orthorhombic As4Co4CsNa (Amm2, orthorhombic) was studied in DFT (r2SCAN), where its calculated band gap equals 0.00 eV.
hexagonal NaNbS2 (P63/mmc, hexagonal) was studied in hybrid DFT (HSE06), where its calculated band gap equals 1.15 eV.
Within hybrid DFT (HSE06), PbLuO2F (Pnma) is found to have a calculated band gap of 3.72 eV.
half-Heusler CoSnTa (F-43m, cubic) was studied in hybrid DFT (HSE06), where its calculated band gap equals 1.53 eV.
Within DFT (r2SCAN), trigonal strontium disilicide (P-3m1, trigonal) (treated as non-magnetic) is found to have a calculated band gap of 0.00 eV. In experiments on SrSi2 (P4132), the band gap is 0.04 eV (infrared optical conductivity).
Within DFT (r2SCAN), RaBiCuS3 (P4/nmm) is found to have a calculated band gap of 0.00 eV.
cubic SrF2 (Fm-3m) was studied in r2SCAN+rVV10, where its calculated band gap equals 7.52 eV.
Within DFT (r2SCAN), triclinic Cu2F7LiSr (P1, triclinic) is found to have a calculated band gap of 1.38 eV.
rhombohedral Ba2Cd11Pd6 (R-3m, rhombohedral) was studied in DFT (r2SCAN), where its calculated band gap equals 0.00 eV.
tetragonal CsPaTe3 (I4/mcm, tetragonal) was studied in r2SCAN+rVV10, where its calculated band gap equals 0.56 eV.
monoclinic AlLi4O6Sb (C2, monoclinic) was studied in hybrid DFT (HSE06), where its calculated band gap equals 6.01 eV.
triclinic Br6PdS2 (P-1, triclinic) was studied in r2SCAN+rVV10, where its calculated band gap equals 1.41 eV.
KCuTe (P63/mmc) was studied in DFT (r2SCAN), where its calculated band gap equals 1.00 eV.
Within hybrid DFT (HSE06), rhombohedral CaGa2N2 (R-3m, rhombohedral) is found to have a calculated band gap of 2.35 eV.
Within DD-r2SCANH with spin-orbit coupling, rhombohedral LuO6SbSr2 (R-3, rhombohedral) is found to have a calculated band gap of 6.90 eV.
Within HSE06 with spin-orbit coupling, rhombohedral Ga2MgTe4 (R-3m, rhombohedral) is found to have a calculated band gap of 0.33 eV.